Computed values

CdSiO3 (C2/c) by DFT (r2SCAN) -> formation enthalpy -2.34 eV per atom; vs experiment: CdSiO3 (monoclinic, P21/c): formation enthalpy -1189 kJ/mol (298 K)
indium tantalum oxide InTaO3 (R-3, No. 148) by r2SCAN+U -> crystallographic density Dx 6.48 g/cc, decomposition energy (negative if stable) 68 meV atom⁻¹
NaCaBi intermetallic (P63/mmc, No. 194) by hybrid DFT (HSE06) -> computed energy gap 0.00 eV
KSiF5 (P42nm, No. 102) by DFT (PBE) -> cell volume per atom 25.3 Å3/atom
potassium copper fluoride K4Cu3F8 (I4/mmm, No. 139) by DFT (r2SCAN) -> computed energy gap 0.31 eV
SnP2S6 (R3, No. 146) by r2SCAN+rVV10 -> crystallographic density Dx 3.04 g/cc, decomposition energy (negative if stable) -48 meV atom⁻¹, E_coh 3.60 eV per atom
strontium cobalt oxide Sr4CoO5 (P21/m, No. 11) by r2SCAN+U -> largest atomic magnetic moment 2.44 μ_B, saturation magnetization 0.00 T, energy of the lowest non-ferromagnetic order relative to the ferromagnetic state -41.2 meV per magnetic atom
Ni2Al2O5 (Pmma) by r2SCAN+U -> crystallographic density Dx 5.00 g/cc, decomposition energy (negative if stable) 36 meV atom⁻¹
terbium gallium tungsten oxide TbGaWO6 (P21, No. 4), non-spin-polarized by r2SCAN+U -> formation enthalpy -2.74 eV per atom
NaGe2N3 (Cmc21, No. 36) by DFT (r2SCAN) -> formation enthalpy -0.31 eV per atom
Tl2Hg3S4 (C2) by r2SCAN+rVV10 -> cell volume per atom 28.7 Å3/atom; vs experiment: Tl2Hg3S4 (C2/c): volume 25.07 Å³/atom (293 K, diffraction)
magnesium nickel oxide Mg2Ni3O5 (C2/m, No. 12) by DFT (r2SCAN) -> shear modulus 115 GPa, Young's modulus 287 GPa
LaRh intermetallic (Fm-3m, No. 225) by hybrid DFT (HSE06) -> computed energy gap 0.00 eV
Ti2MnGeO6 (R3, No. 146) by r2SCAN+U -> cell volume per atom 11.7 Å3/atom
K2Pt intermetallic (I4/mcm, No. 140) by r2SCAN+rVV10 -> largest atomic magnetic moment 0.07 μ_B, saturation magnetization 0.03 T, magnitude of the spin polarization at the Fermi level 22 %, energy of the lowest non-ferromagnetic order relative to the ferromagnetic state 5 meV per magnetic atom
Al2H3P3O12 (P1, No. 1) by DFT (r2SCAN) -> formation enthalpy -2.34 eV per atom
thallium iron chloride TlFeCl6 (R-3, No. 148) by r2SCAN+U -> largest atomic magnetic moment 4.05 μ_B, saturation magnetization 0.00 T, energy of the lowest non-ferromagnetic order relative to the ferromagnetic state -8.3 meV per magnetic atom
barium neodymium tantalum oxide Ba2NdTaO6 (C2/m, No. 12) by DFT (r2SCAN) (remark: 4f levels left out) -> computed energy gap 4.06 eV
Cr4Mn3As2Te6 (R-3m, No. 166) by r2SCAN+rVV10 -> magnetization M 1.80 Bohr magnetons per atom
Mg3Au intermetallic (P-3c1, No. 165) by DFT (r2SCAN) -> formation enthalpy -0.43 eV per atom
Ba3Sn2O6(OH)2 (P1) by r2SCAN+rVV10 -> formation enthalpy -2.32 eV per atom
europium(II) sulfate (EuSO4) (I41/amd, No. 141) by DFT (r2SCAN) -> cell volume per atom 14.0 Å3/atom
Eu2O2(CO3) (Cmcm) by DFT (PBEsol) -> Hubbard-I f-to-conduction-band excitation energy 8.2 eV
cobalt iron scandium oxide CoFeSc2O6 (R3, No. 146) by DFT (PBE) -> formation enthalpy -2.26 eV per atom